Computed values

Formula, Space group, Case, Theory, Volume [Å³ per atom], measured
cubic Rb2Te, Fm-3m, -, PET-OMat-S (machine-learned potential), 53, -
hexagonal CaPd5, P6/mmm, ε_biax = -1.6% in the (0001) plane, DFT (PBE), 18, unstrained CaPd5 (P6/mmm): volume = 16.15 Å³/atom (diffraction)
monoclinic Hf2TiGeO8, Cm, -, SevenNet-0 (machine-learned potential), 13, -
orthorhombic HfVN2, Ama2, -, DFT (PBE), 10, -
tetragonal LuNi2B2C, I4/mmm, -, SevenNet-0 (machine-learned potential), 11, -
FeCo2NiAl8, P4/mmm, at 4 GPa, DFT (PBEsol), 14, -
rhombohedral Ag2Cu3NiSi2, R3m, at a pressure of 3 GPa, DFT (PBE), 13, -
rhombohedral AlMoC2, R-3m, at a pressure of 9 GPa, DFT (LDA), 9, -